With sX-LDA, we obtain for C14H12N2O4 (space group P-1) (at 3 GPa) a theoretical minimum direct band gap of 3.166 eV. With r2SCAN meta-GGA, we obtain for LaZn<sub>2</sub>GeC (space group Cmcm) an average DOS within approximately ±0.2 eV of the Fermi level of 0.410 states/eV per atom. Calculations on TiCoGe (space group P-62m) with GGA-PBEsol yield an average DOS within approximately ±0.2 eV of the Fermi level of 0.823 states/eV per atom, a spin polarization around the Fermi energy of 5.49 % and a maximum atom-resolved spin moment of 0.130 μB. With HSE06+D3(BJ), we obtain for C6Cl6 (space group P21/c) a theoretical VBM–CBM gap of 4.35 eV. Calculations on Cr<sub>3</sub>CP (space group Cmcm) (spin-unpolarized) with r2SCAN meta-GGA yield an average DOS within approximately ±0.4 eV of the Fermi level of 0.994 states/eV per atom and a total energy with respect to the ferromagnetically initialized calculation of 164.3 meV per Cr atom. Calculations on ordered Hf<sub>0.25</sub>Ti<sub>0.75</sub>O<sub>2</sub> (space group Cm) with r2SCAN meta-GGA yield a theoretical VBM–CBM gap of 2.68 eV. With HSEsol, we obtain for MgCrF5 (space group C2/c) a maximum atom-resolved spin moment of 2.853 μB. With r2SCAN+SOC, we obtain for Zr<sub>2</sub>AgAuHg<sub>4</sub> (space group Amm2) (remark: doubtful: it includes the strain energy of another functional's geometry) a formation enthalpy of -0.23 eV/atom. With r2SCAN meta-GGA, we obtain for Ag<sub>3</sub>AsO<sub>4</sub> (space group P-43n) (-2% biaxial strain parallel to (001)) a ρ of 6.706 g/cm^3, a ⟨d<sub>NN</sub>⟩ of 1.941 angstrom, a d<sub>min</sub>(O–first shell) of 1.709 angstrom, a longest center-to-vertex distance in the O coordination polyhedron of 1.709 angstrom and a strain component in the direction normal to (001) of 2.813 %. In the lab, unstrained Ag3AsO4 (P-43n) shows a density of 6.657 g/cm³. Calculations on SrFe<sub>2</sub>ZrO<sub>6</sub> (space group P4/mmm) with GGA-PBEsol yield a formation enthalpy of -2.10 eV/atom. Calculations on CuPtNi<sub>2</sub>Al<sub>2</sub> (space group Amm2) (-1.6% strain applied along the [001] axis) with EAM (force field) yield a mean atomic volume of 13.2 Å³ per atom. Calculations on γ-TeO<sub>2</sub> (space group P2<sub>1</sub>2<sub>1</sub>2<sub>1</sub>) with DSH+SOC yield a photon energy at which the absorption coefficient reaches 10 μm⁻¹ of 5.599 eV, a R at 589 nm of 11.79 %, a n at 589 nm of 2.046, a 589 nm extinction coefficient of 0.000, a n at 193 nm of 2.693 and a 193 nm extinction coefficient of 0.950. Experimentally, TeO2 (phase not stated) has a refractive index of 2.26 (single crystal, at 630 nm, anomalous Bragg diffraction geometry). With r2SCAN+rVV10, we obtain for SnMgSe<sub>2</sub> (space group Pmmn) an optical transition energy (median) of 2.781 eV. With rev-vdW-DF2, we obtain for WSe<sub>2</sub> (space group P-6m2) (biaxially strained by +3% in the (0001) plane, cell otherwise fixed) a directionally averaged hole effective mass (harmonic mean) of 0.855 m0, an elastic strain energy of 24.41 meV/atom and a half-trace of the in-plane stress tensor (compression negative) of 5.866 GPa. Measurements on WSe2 (monolayer, P63/mmc) find a hole mass of 0.45 m_e (monolayer, temperature dependence of Shubnikov-de Haas oscillation amplitude). With OFR2, we obtain for Y4CuZn (space group P4/mmm) an average DOS within approximately ±0.2 eV of the Fermi level of 1.291 states/eV per atom. Calculations on InYAl<sub>2</sub>N<sub>4</sub> (space group P3m1) with AK13 yield an electron effective mass of 0.36 m0.